[DFT (r2SCAN)] Hf2Mn3Si (P63/mmc): formation energy = -0.41 eV per atom
[r2SCAN+rVV10] ZrAg4As3 (Pm): formation energy = -0.32 eV per atom
[r2SCAN+U+rVV10] rocksalt NiO: volume = 9.1 Å³ per atom; vs experimental value: volume 9.08 Å³/atom (diffraction)
[DFT (r2SCAN)] K8Pb2O7(O2) (P1, no. 1): shear modulus = 14 GPa, Young's modulus = 37 GPa
[optB86b-vdW] PdSe2I6 (P-1, no. 2): binding energy of chains = 238 meV/Å, free chain's energy above the lowest solid = 290 meV/Å
[r2SCAN+rVV10] PdTi2S4 (C2/m, no. 12): volume = 17.2 Å³ per atom
[r2SCAN+U] NbMoO4 (I41md): largest atomic moment = 1.68 μB, magnetisation = 0.00 T, lead of parallel spins over the best other order = -7 meV per magnetic atom
[DFT (r2SCAN)] Zn4SiN4 (I-4): magnetic moment = 0.00 μB per atom
[DFT (r2SCAN)] HfTiWAu (P4/nmm, no. 129): formation energy = -0.27 eV per atom
[DFT (r2SCAN)] NaFePd6 (Fm-3m, no. 225), (110) face: surface energy = 1.37 J/m²
[DFT (r2SCAN)] Mn2Co3Al (Cmmm, no. 65): density = 7.32 g/cm³, energy above competing phases = 70 meV/atom, cohesive energy = 4.27 eV/atom, states at Fermi level = 0.49 per eV per atom
[DFT (r2SCAN)] AgTeO3 (R3, no. 146), (01-12) face: surface energy = 0.10 J/m²
[DFT (r2SCAN)] Mn2Cu2ZnAl (C2/m): magnetic moment = 0.00 μB per atom
[r2SCAN+rVV10] CaPbO3 (R3c): shear modulus = 51 GPa, Young's modulus = 135 GPa
[DFT (r2SCAN)] AlTi3N5 (Cm, no. 8): density = 4.19 g/cm³, cohesive energy = 6.18 eV/atom
[hybrid DFT (HSE06)] NiAs-type MgTe (P63/mmc): calculated least direct gap = 2.82 eV, calculated band gap with spin-orbit coupling = 1.25 eV; vs experimental value: MgTe (phase not stated): band gap 3.49 eV; MgTe (zincblende, F-43m): band gap 3.4 eV (direct, low temperature)